Calculated properties

compound & symmetry & functional & result & lab value \\
\hline
Hf1 Nb2 & I4/mmm & DFT (r2SCAN) & plasma energy ħω_p 5.76 eV; root-mean-square Fermi velocity 4.33 ×10⁵ m/s; λ × ρ$_{0}$ 6.80 ×10⁻¹⁶ Ω m²; minimum plasma frequency 4.57 eV; maximum plasma energy ħω_p 6.28 eV; product of bulk resistivity and mean free path (ρ$_{0λ}$) along the optimal axis 5.85 ×10⁻¹⁶ Ω m² & - \\
Rh1 Zn3 & I4/mmm & DFT (r2SCAN) & elastic modulus c$_{11}$ 187 GPa; elastic modulus c$_{12}$ 162 GPa; elastic modulus c$_{13}$ 113 GPa; elastic modulus c$_{33}$ 205 GPa; elastic modulus c$_{44}$ 59.9 GPa; elastic modulus c$_{66}$ 124 GPa & - \\
Pd1 Te6 V1 & P$\bar{1}$ & r²SCAN+rVV10 & average QTAIM charge of Pd -0.12 e; average QTAIM charge of V 1.07 e; average QTAIM charge of Te -0.16 e & - \\
Co1 Mg6 Ni1 O8 & P4/mmm & DFT (r2SCAN) & AFM ordering temperature (T$_{N}$) 151 K; magnetic transition temperature (MFA) 442 K; θ$_{CW}$ -301 K & - \\
C4 N4 Pt1 Rb2 & Imma & DFT (r2SCAN) & electron effective mass for density of states calculations 0.90 m₀; effective conduction band density of states (300 K) 2.1e+19 per cm³; energy of the next conduction band above the lowest one 2.51 eV; hole effective mass m$_{h}$* 1.2 m₀; m*$_{DOS}$,h 6.0 m₀; valence-band effective DOS at room temperature 3.7e+20 per cm³ & - \\
Ba1 In2 O4 & Pnma & DFT (r2SCAN) & calculated minimum direct band gap 2.57 eV & Ba1 In2 O4 (monoclinic, P21/c): band gap 2.8 eV (powder, diffuse reflectance) \\
Hg2TeO4 & C2/c & r²SCAN+rVV10 & average Bader volume of Hg 26.0 Å^3; average Bader volume of Te 8.7 Å^3; average Bader volume of O 13.8 Å^3 & - \\
C8H12FeK2N12 & R-3 & r²SCAN+rVV10 shifted to the HSE06 gap & direct absorption edge (α = 1 μm⁻¹) 5.74 eV; calculated absorption onset energy minus bandgap 0.00 eV; direct absorption edge (α = 10 μm⁻¹) 5.81 eV; optical absorption coefficient for vertical transitions at a wavelength of 589 nm 0.00 per μm; ideal solar conversion efficiency of a 0.5 micron thick PV cell without phonon-assisted absorption 0.0 % & - \\
Ba1 Cu1 Rh1 Sr1 & R3m & r²SCAN+rVV10 & bulk elastic modulus 26 GPa & - \\
Fe1 Mg1 O14 P4 V1 & P1 & r²SCAN+U & ΔE$_{hull}$ 27 meV per atom; density 3.06 g/cm3 & - \\
Cu1 Ru1 Ti2 & P4/mmm & DFT (r2SCAN) & orbital-resolved DOS at E$_{F}$ for Ti 3d (eV⁻¹ per Ti atom) 1.40; orbital-resolved DOS at E$_{F}$ for Ru 4d (eV⁻¹ per Ru atom) 0.19; orbital-resolved DOS at E$_{F}$ for Cu 3d (eV⁻¹ per Cu atom) 0.31 & - \\
Dy1 Ge1 Ni1 & Pnma & DFT (r2SCAN) & bulk elastic modulus 114 GPa & - \\
Bi1 Li1 Pd6 & P4/mmm & DFT (r2SCAN) & average QTAIM charge of Li 0.87 e; average QTAIM charge of Pd -0.27 e; average QTAIM charge of Bi 0.78 e & - \\
B3 O9 Sr3 Y1 & R$\bar{3}$ & DFT (r2SCAN) & principal EFG component V$_{zz}$ at the Sr site 3.65 ×10²¹ V/m²; (V$_{xx}$ − V$_{yy}$)/V$_{zz}$ at the Sr site 0.56; magnitude of the Sr quadrupole coupling constant 26.9 MHz; maximum strontium nuclear quadrupole resonance (NQR) frequency 4.37 MHz; principal EFG component V$_{zz}$ at the B site 2.70 ×10²¹ V/m²; (V$_{xx}$ − V$_{yy}$)/V$_{zz}$ at the B site 0.17 & - \\
Li8 O6 Re1 & R$\bar{3}$ & r²SCAN shifted to the HSE06 gap & direct absorption edge (α = 1 μm⁻¹) 3.31 eV; calculated absorption onset energy minus bandgap 0.14 eV; direct absorption edge (α = 10 μm⁻¹) 3.59 eV; optical absorption coefficient for vertical transitions at a wavelength of 589 nm 0.00 per μm; ideal solar conversion efficiency of a 0.5 micron thick PV cell without phonon-assisted absorption 2.1 % & - \\
Ca3 In2 Sn3 & Cmcm & DFT (r2SCAN) & (ρλ)_max (worst transport axis) 36.5 ×10⁻¹⁶ Ω m² & - \\